CaAu2In (space group Fm-3m, #225) was studied in PET-OMAD-S (machine-learned potential), where its atomic volume equals 20.5 Å³/atom. HfPt2S5Se (space group P3m1) was studied in HSE06+D3(BJ), where its atomic volume equals 18.8 Å³/atom. ordered In0.6Al0.4As0.8Sb0.2 (space group R3m, #160) was studied in HSE03, where its atomic volume equals 27.5 Å³/atom. Within GFN1-xTB (tight binding), In2GaN3 (space group P-3m1) is found to have an atomic volume of 13.1 Å³/atom. TiIrZnAl (space group F-43m) (-1% uniaxial strain along [111]) was studied in PET-OMat-S (machine-learned potential), where its atomic volume equals 14.6 Å³/atom. Within DFT (r2SCAN), Zr2VW (space group R-3m) is found to have an atomic volume of 18.9 Å³/atom. Within DFT (PBEsol), AuCu (space group P-6m2, #187) is found to have an atomic volume of 14.5 Å³/atom. Experiment gives AuCu (P4/mmm) a volume of 14.39 Å³/atom (diffraction). EuGe2-type barium disilicide was studied in HSE03, where its atomic volume equals 25.3 Å³/atom. As measured, it has a volume of 25.20 Å³/atom (diffraction). Within MACE-MPA-0 (machine-learned potential), Zn4SnTe5 (space group I4/mmm) is found to have an atomic volume of 25.9 Å³/atom. Y6O (space group P-31m, #162) was studied in DFT (r2SCAN), where its atomic volume equals 27.9 Å³/atom. ordered Ge0.25Si0.75 (space group Cc, #9) (+3% strain applied along the [100] axis) was studied in MS2, where its atomic volume equals 19.0 Å³/atom. Within hybrid DFT (HSE06), SrTa2O6 (space group C2/m) is found to have an atomic volume of 14.7 Å³/atom. In the lab, SrTa2O6 (Pnma) shows a volume of 13.12 Å³/atom (diffraction). Within PET-OMat-S (machine-learned potential), AgCuSn (space group Imm2) is found to have an atomic volume of 18.2 Å³/atom. TaRh2 (space group Cmmm) (-0.8% biaxial strain in the (001) plane) was studied in DFT (r2SCAN), where its atomic volume equals 14.8 Å³/atom. antiperovskite tetramanganese nitride (+0.5% strain applied along the [001] axis) was studied in r2SCAN+rVV10, where its atomic volume equals 12.6 Å³/atom. When unstrained Mn4N (Pm-3m) is measured, the volume is 11.57 Å³/atom (diffraction). Rb2NaIrF6 (space group Fm-3m, #225) was studied in rev-vdW-DF2, where its atomic volume equals 15.6 Å³/atom. Sr2CuZnO4 (space group P4/mmm, #123) was studied in CHGNet 0.3.0 (machine-learned potential), where its atomic volume equals 16.0 Å³/atom. Within hybrid DFT (HSE06), Ga2MoWO8F2 (space group P-4m2) (-0.8% uniaxial strain along [100]) is found to have an atomic volume of 13.2 Å³/atom. InB5P4As2 (space group P3m1, #156) was studied in optB88-vdW, where its atomic volume equals 14.9 Å³/atom. ordered GaP0.8Sb0.2 (space group R3m, #160) (at 4.5 GPa) was studied in GFN1-xTB (tight binding), where its atomic volume equals 22.3 Å³/atom. ZrNbGe2Sb2 (space group P4mm) (-3% biaxial strain in the (001) plane) was studied in DFT (PBEsol), where its atomic volume equals 18.8 Å³/atom. ordered LiTa0.75Nb0.25O3 (space group Im-3m, #229) was studied in vdW-DF2, where its atomic volume equals 12.9 Å³/atom. Within DFT (PBEsol), YAlSi (space group Cmcm, #63) is found to have an atomic volume of 21.1 Å³/atom. Experiment gives YAlSi (Cmcm) a volume of 19.57 Å³/atom (diffraction). Within rVV10, ZrWSe2Te2 (space group P2/m, #10) is found to have an atomic volume of 25.9 Å³/atom.